First-principles data

1. ZrCo4Ge2 [P42/mnm, tetragonal]: DFT-r2SCAN density 8.36 g/cm³, energy above competing phases 46 meV/atom, cohesive energy 4.91 eV/atom, states at Fermi level 0.56 per eV per atom
2. CdVI4 [Cm, monoclinic]: DFT-PBEsol volume 40 Å³ per atom
3. Li5NiN2 [P-3m1]: DFT-PBE density 2.30 g/cm³, energy above competing phases 12 meV/atom, cohesive energy 3.27 eV/atom, states at Fermi level 0.29 per eV per atom
4. Ni8VS8 [Fm-3m]: DFT-r2SCAN largest atomic moment 1.48 μB, magnetisation 0.00 T, size of the spin polarisation at Fermi level 43 %, lead of parallel spins over the best other order 52 meV per magnetic atom
5. Na(ClO4)He4 [F-43m, cubic]: PBE0 magnetic moment 0.0 μB per atom
6. Cr2Co3Ge2 [R3m, rhombohedral]: DFT-r2SCAN density 8.03 g/cm³, energy above competing phases 102 meV/atom, cohesive energy 4.14 eV/atom, states at Fermi level 0.56 per eV per atom
7. CaO2 [C2/c]: DD-r2SCANH calculated band gap 7.0 eV
8. PbSnS3 [C2/m]: r2SCAN+rVV10 magnetic moment 0.0 μB per atom
9. PdSiO2F2 [Cmcm, orthorhombic]: DFT-HSE06 calculated least direct gap 3.42 eV
10. Fe2CrO4F2 [P42/mnm, tetragonal]: r2SCAN+rVV10 formation energy -2.1 eV per atom
11. CuPtTe2Cl [P3m1, trigonal]: r2SCAN+rVV10 formation energy -0.5 eV per atom
12. LaMnNiP2 [P4/nmm, tetragonal]: r2SCAN+rVV10 volume 17 Å³ per atom
13. NaYF4 [P-6]: DFT-r2SCAN density 4.33 g/cm³, energy above competing phases 11 meV/atom, cohesive energy 5.45 eV/atom; vs experimental value: NaYF4 (β, fluorite structure, Fm-3m): density = 3.87 g/cm³ (298 K)
14. YB3C3 [Pmma, orthorhombic]: DFT-PBE volume 11 Å³ per atom
15. NaLiSiO3 [Cc, monoclinic]: DFT-r2SCAN formation energy -2.6 eV per atom
16. rock-salt ScN [Fm-3m, cubic]: DFT-HSE06 calculated least direct gap 2.00 eV, density 4.33 g/cm³; vs experimental value: smallest direct gap = 2.1 eV (rock-salt), density = 4.21 g/cm³ (B1)
17. Mn7O12 [C2/m, monoclinic]: r2SCAN+U volume 11 Å³ per atom
18. Mg2CoO4 [Fd-3m]: r2SCAN+U calculated band gap 1.4 eV
19. scheelite-type CsTcO4 [I41/a]: r2SCANh calculated least direct gap 4.97 eV, density 3.85 g/cm³, energy above competing phases -152 meV/atom
20. YGa [Cmcm]: DFT-PBE formation energy -0.7 eV per atom; vs experimental value: formation enthalpy = -140 kJ/mol (powder, high-temperature direct synthesis calorimetry)
21. Co3BeP2 [P212121, orthorhombic]: DFT-r2SCAN volume 10 Å³ per atom
22. NaAgO [I4/mmm, tetragonal]: DFT-r2SCAN volume 17 Å³ per atom; vs experimental value: volume = 17.43 Å³/atom (diffraction)
23. ZrVCrIn [F-43m, cubic]: r2SCAN+rVV10 volume 18 Å³ per atom
24. La3HgN [Imma, orthorhombic]: PET-MAD, harmonic (on a structure that the potential relaxed and DFT didn't) lowest optical phonon at Γ (negative if imaginary) by a learned potential 16 cm⁻¹, highest phonon at Γ without the LO shift by a learned potential 336 cm⁻¹, lowest phonon among the waves that double the cell (negative if imaginary) by a learned potential 20 cm⁻¹, most imaginary phonon (negative, or 0 if there is none) by a learned potential 0 cm⁻¹, top of the phonon spectrum by a learned potential 346 cm⁻¹, mean phonon frequency by a learned potential 116 cm⁻¹
25. wolframite-type MgWO4: DFT-PBE volume 11 Å³ per atom; vs experimental value: volume = 11.00 Å³/atom (diffraction)
26. KCoFeS2 [C222, orthorhombic]: DFT-r2SCAN volume 19 Å³ per atom
27. Li2MnTiO4 [I-4m2, tetragonal]: r2SCAN+U formation energy -2.6 eV per atom
28. NaCr4O2N3 [R-3m], double counting: following, kelvin: 600: PBEsol+DMFT at 600 K magnetic ions' share of the states at the poorer edge of the gap by DMFT, taken as 0 if there is no gap or a wide band sets it 50 %
29. MnTcBr6 [Imm2]: r2SCAN+U+rVV10 magnetic moment 0.0 μB per atom
30. Cr2F5 [C2/c, monoclinic]: r2SCAN+rVV10 largest atomic moment 3.02 μB, magnetisation 0.00 T, lead of parallel spins over the best other order -9 meV per magnetic atom; vs experimental value: ordered moment = 2.66 μB (for Cr, 2 K, neutron powder diffraction)
31. Sr2HgSn [Fm-3m, cubic]: DFT-HSE06 formation energy -0.7 eV per atom
32. TmWIr6 [Fm-3m, cubic]: DFT-r2SCAN (remark: 4f moments left out) magnetic moment 0.0 μB per atom